formula, space group, measured, functional, remark, formation enthalpy [eV per atom]
LiInS2, P3m1, -, DFT-PBE, -, -0.7
AlGaPSb, Pm, -, DFT (LDA), -, -0.3
NiAs-type titanium(II) sulfide, -, "formation enthalpy = -271.96 kJ/mol (NiAs type, 298 K)", PET-OMAD-S (machine-learned potential), -, -1.6
Mo4S3Se5, P3m1, -, DFT-r2SCAN, doubtful: it includes the strain energy of another functional's geometry, -0.8
L12 Pt3Sn, Pm-3m, "formation enthalpy = -200 kJ/mol (give or take 0.022, at 298 K, by direct calorimetry)", DFT-r2SCAN, -, -0.4
B2NP, P3m1, -, PET-MAD-S 1.6 (machine-learned potential), -, -0.3
ordered GaAs0.5Sb0.5, P-4m2, -, DFT (LDA), -, -0.2
InGaAlSb3, P3m1, -, PBE+D3(BJ), doubtful: it includes the strain energy of another functional's geometry, -0.1
LiSn2C4, Amm2, -, r2SCAN+rVV10, doubtful: it includes the strain energy of another functional's geometry, 0.7
ordered ZnS0.5Se0.5, P-4m2, -, DFT-r2SCAN, -, -0.9
Pt2S2SeTe, P3m1, -, DFT-r2SCAN, doubtful: it includes the strain energy of another functional's geometry, 0.1
MgZn2Se3, P3m1, -, DFT (LDA), -, -0.8
ScAsSe2Te, R3m, -, PET-OMat-S+D3(BJ) (machine-learned potential), -, -0.7
HfNbC2, P-6m2, -, MACE-MPA-0 (machine-learned potential), -, -0.2
Bi2PCl, P3m1, -, rev-vdW-DF2, -, -0.2
CdHgZnSe3, P3m1, -, PBEsol+D3(BJ), -, -0.4